DFT results

[MACE-MPA-0 (machine-learned potential)] hexagonal Ti5Ge3 in P63/mcm, ε_biax = +1% in the (0001) plane: cell volume per atom = 16.5 Å3/atom; vs expt.: unstrained Ti5Ge3 (P63/mcm): volume 16.06 Å³/atom (diffraction)
[PBE] GeSi3 in P-4m2: cell volume per atom = 21.3 Å3/atom
[rev-vdW-DF2] hexagonal Ga2PCl in P-6m2: cell volume per atom = 28.7 Å3/atom
[WC] orthorhombic perovskite CaTiO3, [001] axis strained uniaxially by -0.5%: cell volume per atom = 11.1 Å3/atom; vs expt.: unstrained CaTiO3 (Pnma): volume 11.18 Å³/atom (diffraction)
[PET-OMat-S (machine-learned potential)] 4H-Ge in P63/mmc, ε_biax = -2.4% in the (0001) plane: cell volume per atom = 23.0 Å3/atom; vs expt.: unstrained Ge (Fd-3m): volume 22.63 Å³/atom (diffraction)
[RPBE] orthorhombic Sc3AlN4 in Cmmm, ε_biax = +1.6% in the (001) plane: cell volume per atom = 11.3 Å3/atom
[PBE] rhombohedral ZrNbC2 in R-3m, [0001] axis strained uniaxially by -0.75%: cell volume per atom = 12.0 Å3/atom
[PET-OMat-S (machine-learned potential)] HfNiSi in F-43m: cell volume per atom = 16.0 Å3/atom
[SCAN] face-centered cubic Ir: cell volume per atom = 13.8 Å3/atom; vs expt.: volume 14.15 Å³/atom (diffraction)
[PET-OMat-S+D3(BJ) (machine-learned potential)] trigonal Al3NPAs in P3m1: cell volume per atom = 17.4 Å3/atom
[SevenNet-0 (machine-learned potential)] tetragonal Ba2CeZrO6 in P4/mmm, [110] axis strained uniaxially by +2.4%: cell volume per atom = 16.8 Å3/atom
[MACE-MPA-0 (machine-learned potential)] tetragonal Rh2Cu in I4/mcm: cell volume per atom = 13.7 Å3/atom
[PBE+D3(BJ)] wurtzite GaN in P63mc, [0001] axis strained uniaxially by -1.5%: cell volume per atom = 11.4 Å3/atom; vs expt.: unstrained GaN (P63mc): volume 11.52 Å³/atom (diffraction)
[r2SCAN] CuZr in Cmcm: cell volume per atom = 17.4 Å3/atom
[PBEsol] VNiCu in Imm2: cell volume per atom = 11.4 Å3/atom
[LDA] body-centered cubic Nb: cell volume per atom = 17.2 Å3/atom; vs expt.: volume 18.07 Å³/atom (diffraction)
[PBE] trigonal CdHg2Te3 in P3m1: cell volume per atom = 36.5 Å3/atom
[PBE] NbTi3O8 in C2/m, +1.2% biaxial strain in the (001) plane: cell volume per atom = 11.1 Å3/atom
[PET-OMat-S (machine-learned potential)] tetragonal Mn5Co4Pt in P4/mmm: cell volume per atom = 12.3 Å3/atom
[rev-vdW-DF2] hexagonal InScBiI in P-6m2: cell volume per atom = 32.5 Å3/atom
[PBEsol] trigonal Ge2Si in P3m1, [11-20] axis strained uniaxially by +1%: cell volume per atom = 22.0 Å3/atom
[PET-OMAD-S (machine-learned potential)] SnSb in P4/mmm, +1.5% uniaxial strain along [110]: cell volume per atom = 28.3 Å3/atom; vs expt.: unstrained SnSb (Fm-3m): volume 28.79 Å³/atom (diffraction)
[RPBE] Co3O4 in Fd-3m, +4.5% biaxial strain in the (001) plane (remark: doubtful): cell volume per atom = 9.7 Å3/atom; vs expt.: unstrained Co3O4 (Fd-3m): volume 9.43 Å³/atom (301 K, diffraction)
[PBE+D3(BJ)] AlB3N4 in Pmm2, at 8 GPa: cell volume per atom = 8.6 Å3/atom
[WC] Ti3Zn in Pmm2, -1.5% biaxial strain in the (001) plane: cell volume per atom = 15.7 Å3/atom
[MACE-MPA-0 (machine-learned potential)] NiHfTa2O8 in P2: cell volume per atom = 11.8 Å3/atom
[PBE] Er4Ni13C4 in Cmmm: cell volume per atom = 12.7 Å3/atom; vs expt.: volume 12.86 Å³/atom (diffraction)
[optB88-vdW] rhombohedral SnGeSb2Te5 in R3m: cell volume per atom = 34.0 Å3/atom
[revPBE+D3(BJ)] monoclinic SiS2 in P21/c, ε_biax = +1% in the (100) plane: cell volume per atom = 21.3 Å3/atom; vs expt.: unstrained SiS2 (I-42d): volume 21.34 Å³/atom (diffraction)
[PBEsol] Ba3ZrSn2O9 in P4/mmm: cell volume per atom = 14.3 Å3/atom
[MACE-MPA-0+D3(BJ) (machine-learned potential)] tetragonal CdO in P42/mnm: cell volume per atom = 17.4 Å3/atom; vs expt.: CdO (Fm-3m): volume 12.95 Å³/atom (diffraction)
[PBE+D3(BJ)] cubic BaB6 in Pm-3m: cell volume per atom = 11.0 Å3/atom; vs expt.: volume 11.11 Å³/atom (diffraction)